DFT results

Compound; Space group; System; Method; Remark; Calculated band gap [eV]; expt.
CaScZnGa; -; (110) film, about 7 Å thick, with Ba for the outermost Ca; HSE06 hybrid DFT; -; 0.00; -
PtS2; C2/m; -; HSE06+D3; -; 1.60; PtS2 (P-3m1): band gap = 0.7 eV (powder, quoted from Hulliger)
ZrTi2WN2; Amm2; (010) surface, 3.5 Å film; MS0; -; 0.00; -
Sr3Pd2As3; Cmcm; (110) surface, 8.1 Å film; HSE06 hybrid DFT; doubtful: the gap is so narrow that the bands may be crossed or inverted; 0.07; -